Computed values

At the GGA-PBEsol level, Cl6CsInKSc [R3] (remark: doubtful) shows a directionally averaged hole effective mass (harmonic mean) of 0.935 mₑ.
At the MACE-MPA-0 (machine-learned potential) level, PtNiSi [P4/nmm] shows an arithmetic mean of the Voigt and Reuss shear moduli of 42.28 GPa, an E_Hill of 118.5 GPa, an elastic constant C11 of 240.0 GPa, an elastic constant C12 of 186.3 GPa, an elastic constant C13 of 162.3 GPa and an elastic constant C33 of 312.6 GPa.
According to HSE, HfO4Sn [P-421m] has a computed band gap Eg of 4.42 eV.
In experiments on Te2V (C2/m), the volume is 24.47 Å³/atom (diffraction). According to BEEF-vdW, Te2V [P-3m1] (remark: doubtful: it relaxed to a cell whose proportions differ from the given one's by over 8%) has an atomic volume of 27.4 Å³ per atom.
According to GGA-PBEsol, CuLa4Ru [Cmmm] (remark: without LO-TO splitting) has an ω_max(Γ) of 144 cm-1.
At the r²SCAN level, ordered In0.5Ga0.125Al0.375Sb [I-4m2] shows an E_f of -0.24 eV/atom.
According to GGA-PBEsol, CoLuSi [P4/nmm] has a lattice constant a of 3.830 angstrom, a c of 6.479 angstrom, a theoretical density of 9.154 g/cm³ and a mean nearest-neighbour (NN) spacing of 2.481 angstrom.
At the GGA-PBEsol level, rhombohedral Ba2BiO6Ta (at p = 15 GPa) shows a lowest zone-centre optic mode frequency (negative when imaginary) of 46.68 cm-1, an average ε∞ of 5.773, a static refractive index n(0) averaged over directions of 2.403 and a birefringence Δn (ne − no) of -0.033.
At the r²SCAN level, B6MgTi2 [P6/mmm] shows an atomic volume of 8.8 Å³ per atom.
At the optB88-vdW level, LuSbSnTe4 [R3m] shows a directionally averaged hole effective mass (harmonic mean) of 0.540 mₑ.
At the r²SCAN level, Cd2Se7Zn5 [R3m] (remark: without LO-TO splitting) shows an ω_max(Γ) of 240 cm-1.
At the PET-MAD-S 1.6 (machine-learned potential) level, Sb2Sc3Zr [P-4m2] shows a lowest zone-centre optic mode frequency (negative when imaginary) of 85.07 cm-1.